Calculated properties

At the r2SCAN+rVV10 level, TlInS2-III shows a volume of 23.7 Å³/atom. Experimentally, it has a volume of 23.63 Å³/atom (diffraction).

At the r²SCAN level, FeCo7 [Fm-3m, No. 225] shows a shear modulus of 93 GPa and a Young's modulus of 243 GPa.

According to r2SCAN+rVV10, the (301) surface plane of Ag8Se [I4/mmm, No. 139] has a surface energy of 0.99 J/m2.

According to r2SCAN+rVV10, Te17Se12 [P1, No. 1] has an energy of formation of 0.11 eV/atom.

At the HSEsol level, K7Ca8Bi8ZnCl48 [P1, No. 1] (remark: the magnetic order is undecided) shows a net moment of 0.01 μB/atom.

According to r2SCAN+rVV10, LaIn3S6 [P2_1/m, No. 11] has a density of 5.03 g/cm³, an energy above competing phases of 17 meV/atom and a cohesive energy of 4.27 eV/atom. Experimentally, LaIn3S6 (orthorhombic, Pbam) has a density of 4.1 g/cm³ (directly measured density).

According to r2SCAN+U, Fe2Ge3O8 [P4_32_12, No. 96] has an energy of formation of -1.77 eV/atom.

According to r²SCAN, the (310) surface of Mn3InC [Pm-3m] has a work function of 4.07 eV.